cesium bismuth bromide perovskite (-1.5% biaxial strain in the (0001) plane) was studied in PET-OMat-S (machine-learned potential), where its elastic strain energy equals 0.956 meV atom⁻¹ and its mean in-plane stress (negative in compression) equals -0.252 GPa.
Within MACE-MPA-0 (machine-learned potential), ordered Ti0.5Zr0.5C [#166] (remark: without LO-TO splitting) is found to have a highest optical phonon frequency at Γ of 665 1/cm.
Within r2SCAN+D3(BJ)+SOC, Zr2N2Se [#12] is found to have a mean atomic volume of 15.2 Å3/atom.
Within HSE, ordered Sn0.5Ge0.5 [#12] (at 6 GPa) is found to have a calculated direct band gap of 0.612 eV.
Within SCAN+rVV10, Sb2AsS2 [#12] is found to have a calculated energy gap of 0.26 eV.
In experiments on ZnAl2Se4 (I-4), the volume is 23.58 Å³/atom (diffraction). zinc aluminum selenide [#111] was studied in HSE (remark: doubtful: the differences between the cells may be largely numerical noise or rounding), where its mean atomic volume equals 24.1 Å3/atom.
Within PET-OMat-S (machine-learned potential), Zr5Co [#123] (+4.5% shear strain between [100] and [001]) is found to have a minimum optical phonon frequency ω_min at the Γ point (imaginary modes negative) of 50.06 1/cm.
RbBrF2 [R-3m] (-2.25% biaxial strain in the (0001) plane, other dimensions held) was studied in r²SCAN, where its average nearest-neighbor distance equals 2.173 Å, its min. Rb–1NN distance equals 2.775 Å and its distance from rubidium to the furthest atom in its first coordination sphere equals 2.775 Å.